Computed values

Q: What does r2SCAN+rVV10 give for rock-salt indium(II) telluride?
A: The volume is 29.6 Å³/atom.
In experiments on it, the volume is 29.22 Å³/atom (diffraction).

Task: estimate the DFT (PBE) result for Ba3Hg3Bi4 in I-43d.
Answer: volume 35.0 Å³/atom

Task: estimate the r2SCAN meta-GGA result for Mg3Cd4Pb5 in P4/mmm.
Answer: volume 25.4 Å³/atom

Task: estimate the r2SCAN meta-GGA result for CaLaSi4 in I-4m2.
Answer: volume 21.4 Å³/atom

Q: What does r2SCAN meta-GGA give for MgAgSn in #166?
A: The volume is 23.3 Å³/atom.

Task: estimate the r2SCAN meta-GGA result for Zr5Be2C5 in R-3m.
Answer: volume 11.8 Å³/atom

Q: What does r2SCAN+rVV10 give for strontium zirconium selenide (SrZrSe3) in #148?
A: The volume is 28.8 Å³/atom.

Q: What does r2SCAN meta-GGA give for CrFeGe3 in #116?
A: The volume is 14.7 Å³/atom.

Task: estimate the r2SCAN+rVV10 result for CsMn4AlAs4 in #119.
Answer: volume 23.0 Å³/atom

Task: estimate the HSE06 hybrid DFT result for elpasolite Rb2KScF6 in Fm-3m.
Answer: volume 18.9 Å³/atom
In experiments on it, the volume is 18.34 Å³/atom (300 K, diffraction).

Q: What does r2SCAN meta-GGA give for CsTe2O6 in #166?
A: The volume is 15.8 Å³/atom.
In experiments on it, the volume is 15.51 Å³/atom (110 K, diffraction).

Q: What does HSE06 hybrid DFT give for Ba3Pt in R-3?
A: The volume is 52.8 Å³/atom.

Task: estimate the r2SCAN+rVV10 result for PdBrF in #4.
Answer: volume 19.8 Å³/atom

Task: estimate the DFT (PBE) result for Rb2ThF6 in P-62m.
Answer: volume 18.1 Å³/atom
As measured, it has a volume of 17.29 Å³/atom (diffraction).

Task: estimate the r2SCAN+U result for Ba4Mn2Nb2O11 in #12.
Answer: volume 14.7 Å³/atom

Task: estimate the r2SCAN+rVV10 result for BaCaP2Se6 in #4.
Answer: volume 26.8 Å³/atom